DFT results

beta-Al2TiO5, uniaxial [001] strain of -2%
functional: r2SCAN
cell length a: 3.622 angstrom
b-axis lattice constant: 9.366 angstrom
c: 9.477 angstrom
mass per unit volume: 3.757 g/cc
mean nearest-neighbour (NN) spacing: 1.853 angstrom
d_min(Ti–first shell): 1.828 angstrom
expt.: Al2TiO5 (orthorhombic pseudobrookite type, Cmcm): a = 3.593, b = 9.431, c = 9.637 Å (powder, 300 K, Cmcm setting, time-of-flight neutron diffraction, on the paper's own axes); unstrained Al2TiO5 (Cmcm): density 3.73 g/cm³ (298 K)

Cd2MnI6 (P-31m)
functional: r2SCAN+rVV10
cell length a: 7.286 angstrom
c: 6.877 angstrom
mass per unit volume: 5.469 g/cc
mean nearest-neighbour (NN) spacing: 2.931 angstrom
mean I–neighbor distance (3 nearest neighbors): 2.964 angstrom

Y2In2GaN5 (R-3m)
functional: HSE06
cell length a: 3.329 angstrom
c: 39.44 angstrom
mass per unit volume: 7.203 g/cc
mean nearest-neighbour (NN) spacing: 2.314 angstrom
d_min(N–first shell): 2.241 angstrom
longest N bond length in the first coordination shell: 2.365 angstrom

SnGe5 (P3m1)
functional: r2SCAN
cell length a: 4.125 angstrom
c: 10.12 angstrom
mass per unit volume: 5.366 g/cc
mean nearest-neighbour (NN) spacing: 2.486 angstrom